formula, space group, case, functional, remark, result, expt.
ordered Si0.375Ge0.625, P-43m, +0.5% biaxial strain in the (001) plane, CHGNet 0.3.0 (machine-learned potential), without LO-TO splitting, highest optical phonon frequency at Γ 230 cm⁻¹, -
In6GaP7, R3m, -, PBE, doubtful: it includes the strain energy of another functional's geometry, heat of formation -0.3 eV atom⁻¹, -
TlSbO3, R-3, -, PBE, -, compression modulus 19 GPa, -
LaPd2Ge2, I4/mmm, on the lattice of LaNi2Ge2, LDA, -, calculated band-gap energy 0.0 eV, "unstrained LaPd2Ge2 (I4/mmm): band gap = 0 eV (a metal, no gap)"
WMo2AlN4, Cm, +2.25% biaxial strain in the (001) plane, LDA, -, electronic density of states near the Fermi level (within about 0.2 eV) 0.385 states/eV per atom, -
MgY2Te4, P-6m2, -, PET-OMat-S (machine-learned potential), without LO-TO splitting, highest optical phonon frequency at Γ 230 cm⁻¹, -
AgCu2Sn, R-3m, -, PBEsol, -, heat of formation 0.1 eV atom⁻¹, -
Sc2GaN3, P-3m1, -2.25% biaxial strain in the (0001) plane, PBE, -, out-of-plane strain normal to (0001) 1.000 %, -